Computed values

Task: estimate the PET-MAD-S 1.6 (machine-learned potential) result for IrPtGe2 in Pmc2_1.
Answer: mean atomic volume 16.1 Å3/atom

Q: What does r²SCAN give for Cd2HgS3 in P3m1?
A: The mean atomic volume is 25.6 Å3/atom.

Q: What does RPBE+D3 give for zincblende AlP in F-43m?
A: The mean atomic volume is 20.7 Å3/atom.

Q: What does PBE give for NiAl in P2_13?
A: The mean atomic volume is 12.4 Å3/atom.
Experiment gives NiAl (Pm-3m) a volume of 11.96 Å³/atom (diffraction).

Q: What does PBEsol give for HfSiC2 in P3m1?
A: The mean atomic volume is 13.0 Å3/atom.

Q: What does CHGNet 0.3.0 (machine-learned potential) give for corundum-type In2O3 in R-3c?
A: The mean atomic volume is 13.3 Å3/atom.
Experiment gives it a volume of 12.61 Å³/atom (diffraction).

Task: estimate the SevenNet-l3i5+D3(BJ) (machine-learned potential) result for α-Li2O.
Answer: mean atomic volume 7.8 Å3/atom
As measured, it has a volume of 8.26 Å³/atom (diffraction).

Task: estimate the PBE+D3(BJ) result for rhombohedral SbI3.
Answer: mean atomic volume 40.4 Å3/atom
In the lab, SbI3 (R-3) shows a volume of 42.20 Å³/atom (diffraction).